Computed values

Q: What does HSE06 hybrid DFT give for AuGe2Pd8 (C2/m, monoclinic) (remark: doubtful: it includes the strain energy of another functional's geometry)?
A: The formation energy from the elements is -0.46 eV per atom.

Q: What does r2SCAN+D3(BJ) give for ZnTe (zinc telluride) (P-3m1, trigonal)?
A: The conduction-band effective mass is 0.17 m0.
Experimentally, ZnTe (F-43m) has an electron mass of 0.13 m_e.

Task: estimate the HSE06 hybrid DFT result for HfMo2N5Ti2 (R3m, rhombohedral) (remark: doubtful: it includes the strain energy of another functional's geometry).
Answer: formation energy from the elements -1.09 eV per atom

Task: estimate the MACE-MPA-0 (machine-learned potential) result for La2CrRu3P4 (P-4m2) (remark: without LO-TO splitting).
Answer: highest Γ-point phonon frequency 262 cm⁻¹